Calculated properties

crystal, symmetry, system, functional, remark, result, experiment
As1 C2 Ga1 Ti4, No. 187, "Ta incorporated on the Ti sublattice (Ta(Ti)) (site 2 of 2), substitution level 1/16", r2SCAN, -, a 3.138 Å; c-axis length 12.66 Å; avg. dopant–NN distance (3 neighbors) 2.147 Å; ΔV/V (per-atom volumes) 0.265 %, -
Ni2 Pt1 Sc3, No. 123, -, MACE-MPA-0 (machine-learned potential), -, VRH shear modulus G 44.00 GPa; aggregate Young's modulus Y (VRH) 117.1 GPa; stiffness matrix element C11 169.4 GPa; stiffness matrix element C12 83.76 GPa; stiffness matrix element C13 87.89 GPa; stiffness matrix element C33 179.8 GPa, -
Ir1 O5 Sr1 Zn1, No. 15, -, MGGAC, -, density of states N(E) averaged over approximately EF ± 0.4 eV 0.154 states/eV per atom; DOS spin polarization near EF 46.85 %; max. atomic spin moment ms 1.567 μB, -
As4 Cd1 Si2 Zn1, No. 82, -, HSE06, -, mh* (harmonic average over directions) 0.220 mₑ, -
rhombohedral lanthanum ferrite, -, -, PET-OMat-S (machine-learned potential), -, volume 13 Å³ per atom, "LaFeO3 (Pnma): volume 12.14 Å³/atom (275 K, diffraction)"
F6 Mg1 Zn2(10-10) surface, No. 162, 4.4 Å slab, vdW-DF3-opt2, doubtful: it includes the strain energy of another functional's geometry, surface energy σ 0.8 J m⁻², -
bct tin(101) surface, No. 139, 15.4 Å slab, r²SCAN+SOC, -, computed VBM–CBM gap 0.0 eV, "bulk Sn (α): band gap 0.0 eV (300 K, direct)"
YSeO3F, P21/m, "(010) surface, 10.5 Å film", HSE06, -, E_vac − E_VBM 7.5 eV, -
Pt5S4Se3Te3, P1, "neutral S-on-Se antisite (site 3 of 3), 30-atom cell", HSE06+D3(BJ), -, density of states N(E) averaged over approximately EF ± 0.4 eV 0.155 states/eV per atom, -
Ta2 V3 W1, No. 166, "neutral O in an interstitial position (O(i)), 24-atom simulation cell, with respect to the elemental phases", HSE06, doubtful: it includes the strain energy of another functional's geometry, ΔEf -1.9 eV, -
Mo8 Ta1 W3(001) surface, No. 71, 14.2 Å slab, HSE06, -, computed VBM–CBM gap 0.0 eV, -
Mg2 Rh1(110) surface, No. 139, 11.2 Å slab, r2SCAN, -, computed VBM–CBM gap 0.0 eV, -
RuO2, P42/mnm, "Cd substituting for Ru, 25% Cd", PBEsol, "doubtful: the average over energy may be far from the value at the Fermi level itself, and can even change the other way", density of states N(E) averaged over approximately EF ± 0.4 eV 0.620 states/eV per atom, -
Ag2 Ca3, No. 127, -, OFR2, doubtful: it includes the strain energy of another functional's geometry, formation energy from the elements -0.2 eV/atom, -
SrZn2, P63/mmc, "Al substituting for Zn (6-fold site), 1 in 24", HSE12, -, density of states N(E) averaged over approximately EF ± 0.4 eV 0.375 states/eV per atom, -
Bi4 Br3 Ca4 I1 O8, No. 8, -, MACE-MPA-0+D3(BJ) (machine-learned potential), -, formation energy from the elements -2.2 eV/atom, -